First-principles data

- CoBiS in Pmn21: DFT-PBEsol Debye temperature (elastic) 330.5 K
- C5H3ClN2O2 in P1, at 6 GPa: r2SCAN+D3(BJ) cell volume per atom 9.1 A^3/atom; vs lab value: C5H3ClN2O2 (P1) at ambient pressure: volume = 11.50 Å³/atom (100 K, diffraction)
- half-Heusler TiIrSb, P = 2 GPa: DFT-r2SCAN cell volume per atom 19.0 A^3/atom
- tetragonal CsK4CuO2S in #123: PBEsol+U effective mass of electrons 0.61 m0
- orthorhombic Zn2N in #58: DFT (LDA) electronic DOS in a window of about ±0.2 eV centered on the Fermi energy 0.347 states/eV per atom
- monoclinic Ag2CdSiSeTe3 in #8: TASK (remark: doubtful) reciprocal of the direction-averaged inverse hole effective mass 0.569 m0
- trigonal YAgSeS in #156, -0.5% biaxial strain parallel to (0001): r2SCANh calculated E_gap 2.69 eV
- rhombohedral Co3NiTe8 in #148: OFR2 (remark: doubtful: it includes the strain energy of another functional's geometry) formation energy -0.21 eV/atom
- trigonal In3TeIS in #156: rev-vdW-DF2 calculated E_gap 0.00 eV
- tetragonal FeMn3Al2 in #123: DFT-r2SCAN (remark: doubtful: two programs disagree under PBEsol) magnetic moment per atom 2.00 μB per atom
- rhombohedral La3ScO6 in #148: DFT-PBEsol highest phonon frequency at q = 0 for the cell used in the calculation 557.4 cm-1
- tetragonal Y2La4Pd3Pt3 in #139: DFT-r2SCAN calculated E_gap 0.00 eV
- PbCaF4 in P4/mmm: DFT-r2SCAN (remark: without LO-TO splitting) highest Γ-point phonon frequency 371 cm-1
- trigonal TiZrTaSe6 in #156, +1.5% biaxial strain parallel to (0001): DFT (LDA) electronic DOS in a window of about ±0.2 eV centered on the Fermi energy 0.429 states/eV per atom, energy difference ΔE with respect to the unstrained lattice 4.372 meV per atom, average in-plane stress (tensile positive) 2.186 GPa
- monoclinic ordered Mg0.5Cd0.5SiSbAs in #5: Hartree-Fock polycrystalline shear wave velocity 2.938 km/s, Debye temperature (elastic) 319.2 K
- orthorhombic LaAuSi in #47: DFT-r2SCAN intrinsic resistivity at 300 K 39.0 uOhm cm
- monoclinic ordered Ga0.5Al0.5P in #12: DFT-PBEsol min. optical phonon freq. at Γ (imag. as negative) 70.99 cm-1
- rhombohedral Al5As2Bi3 in #160, in the Al5As2Sb3 lattice: DFT-r2SCAN (remark: without LO-TO splitting) highest Γ-point phonon frequency 380 cm-1
- rhombohedral gadolinium oxide fluoride: PBEsol+SOC magnetic moment per atom 2.32 μB per atom
- tetragonal rutile stannic oxide, -3.6% biaxial strain parallel to (100): PET-OMat-S+D3(BJ) (machine-learned potential) (remark: without LO-TO splitting) highest Γ-point phonon frequency 743 cm-1; vs lab value: unstrained SnO2 (P42/mnm): highest zone-centre phonon = 781 cm⁻¹ (Raman)
- rhombohedral Pb4CdSTe4 in #160, shear strain of +2.4% between the [11-20] and [1-100] directions: DFT-HSE06 min. optical phonon freq. at Γ (imag. as negative) 23.09 cm-1
- tetragonal CuGa3P2Se2 in #115: MACE-MPA-0 (machine-learned potential) elastic constant C44 40.28 GPa, isotropic Poisson ratio (VRH) 0.295, longitudinal wave speed cL in a polycrystal 4.857 km/s, polycrystalline shear wave velocity 2.619 km/s, Debye temperature (elastic) 311.7 K
- tetragonal LaSc2Cu in #99: DFT-PBEsol (remark: without LO-TO splitting) highest Γ-point phonon frequency 196 cm-1
- tetragonal ordered Hf0.5Ti0.5SiO4 in #119: SG4 calculated E_gap 2.64 eV